tetragonal Cu3Ag in I4/mmm | DFT-r2SCAN | formation energy 0.1 eV/atom
tetragonal CaPb4Se4S in I4/m | DFT-PBEsol | bulk modulus 55 GPa
orthorhombic HfPt5 in Cmmm | HSE12s | density of states within about 0.2 eV of the Fermi level 0.539 states/eV per atom
perite (PbBiO2Cl) | MVS | calculated band gap 2.6 eV; vs expt.: optical gap 2.45 eV (at an unstated temperature, by diffuse reflectance, on a powder)
PbZn2HgS4 in I-42m | DFT-r2SCAN | mean electron effective mass 0.90 m_e
tetragonal HgCdC4N4S4 in I-4, -1.5% uniaxial strain parallel to [100] | DFT-HSE06 | calculated band gap 3.6 eV; vs expt.: unstrained HgCdC4N4S4 (I-4): band gap 3.27 eV
ErWO4 in Cmmm | DFT-PBEsol (remark: doubtful) | net magnetic moment 0.3 μB/atom
ZrPt2Ag in I4/mmm | DFT-r2SCAN | formation energy -0.8 eV/atom